First-principles data

* SnSi5C6 (space group Pmm2): r²SCAN+rVV10 (remark: doubtful: it includes the strain energy of another functional's geometry) formation energy from the elements -0.13 eV atom⁻¹
* LiNbO3-type magnesium titanium trioxide (space group R3c, rhombohedral): rigid-ion Morse (force field) volume 10.3 A^3/atom [measured: MgTiO3 (R-3): volume = 10.26 Å³/atom (diffraction)]
* strontium zirconium trioxide (space group Imma, orthorhombic): GLLB-SC calculated bandgap energy 6.70 eV
* MnCo2Sn (space group Fm-3m): PBEsol+DMFT max. long-lived d moment (PM state) 3.561 Bohr magnetons, maximum short-time (τ = 0) d-shell moment 3.709 Bohr magnetons